Computed values

Within r2SCAN+D3(BJ), the (110) surface plane of tetragonal rutile tin(IV) oxide (10.2-Å-thick slab) is found to have an electron affinity of 6.23 eV. Experimentally, SnO2 (P42/mnm) has an electron affinity of 4.45 eV. A sheet of InS (space group P63/mmc) (1 layer) was studied in r²SCAN, where its electron affinity equals 4.33 eV. A freestanding sheet of Sn2NBr (space group Pmn21) (2L) was studied in PBE+D3(BJ), where its electron affinity equals 4.90 eV. Within revPBE+D3, the (100) surface plane of Cd2Hg2ZnS5 (space group Imm2) (8.1-Å-thick slab) is found to have an electron affinity of 4.32 eV. The (11-20) surface plane of ordered Zn0.5Hg0.5Te (space group R3m) (6.8-Å-thick slab) was studied in r2SCAN+rVV10, where its electron affinity equals 4.06 eV. A freestanding sheet of tungstenite (tungsten(IV) sulfide) (space group P63/mmc) (4L) was studied in PBE, where its electron affinity equals 4.01 eV. Experimentally, WS2 (R3m) has an electron affinity of 3.62 eV (film, 1 layer, inverse photoemission with UPS). The (100) surface plane of ordered Ge0.5Si0.5O2 (space group Pmn21) (7.0-Å-thick slab) was studied in PBEsol, where its electron affinity equals 5.90 eV. The (010) surface plane of TiSnO4 (space group Cmmm) (6.7-Å-thick slab) was studied in PBEsol, where its electron affinity equals 5.21 eV. The (001) surface plane of rocksalt stannous telluride (space group Fm-3m) (16.0-Å-thick slab) was studied in PBE, where its electron affinity equals 3.86 eV. Measurements on SnTe (Fm-3m) find an electron affinity of 4.2 eV (8e+20 carriers per cm³, from Al-Al2O3-SnTe junction, tunnelling). The (100) surface of MnSeO3 (space group Pnma) (6.0 Å film) was studied in LDA (remark: not the ground state), where its electron affinity equals 4.44 eV. The (110) surface plane of B3 zinc monoxide (8.0-Å-thick slab) was studied in PBEsol, where its electron affinity equals 4.79 eV. As measured, ZnO (P63mc) has an electron affinity of 4.35 eV (approximate). A freestanding sheet of Ga3Te2Se was studied in r²SCAN (remark: doubtful), where its electron affinity equals 3.59 eV. The (001) surface plane of scheelite-type CaZnF4 (8.2-Å-thick slab) was studied in r²SCAN, where its electron affinity equals 2.82 eV. Within PBE, the (010) surface plane of AlGa5P6 (space group Cm) (11.7-Å-thick slab) is found to have an electron affinity of 4.23 eV. Within PBEsol, the (010) surface plane of ordered Sn0.5Ge0.5N (space group Ima2) (11.7-Å-thick slab) is found to have an electron affinity of 3.93 eV. The (11-20) surface plane of ordered InAs0.5Sb0.5 (space group R3m) (4.5-Å-thick slab) was studied in PBE+D3(BJ), where its electron affinity equals 3.55 eV. A freestanding sheet of GeBiSbTe4 (space group R3m) (1-layer) was studied in LDA (remark: doubtful), where its electron affinity equals 4.98 eV. The (110) surface of zinc-blende TiC (space group F-43m) (5.0 Å film) was studied in r²SCAN (remark: doubtful: the k-points may have missed a band edge, or a crossing of bands), where its electron affinity equals 3.41 eV. The (010) surface of AlBN2 (space group Cm) (5.3 Å film) was studied in PBE, where its electron affinity equals 3.13 eV. The (11-20) surface plane of BaTaSbO6 (space group P312) (8.1-Å-thick slab) was studied in HSE06@PBE, where its electron affinity equals 4.36 eV. A (10-10) thin film of cadmium(II) telluride (thickness ≈ 12 Å, Se substituted for the outermost Te) was studied in PBE0@PBE, where its electron affinity equals 3.98 eV. A freestanding sheet of ordered Hf0.5Zr0.5S2 (space group C2/m) (3L) was studied in PBE+D3(BJ), where its electron affinity equals 5.33 eV. The (11-20) surface plane of Si2CGe (space group P3m1) (6.8-Å-thick slab) was studied in PBE, where its electron affinity equals 4.27 eV. The (001) surface plane of ordered Hf0.25Zr0.75O2 (space group Immm) (10.4-Å-thick slab) was studied in r²SCAN, where its electron affinity equals 4.00 eV.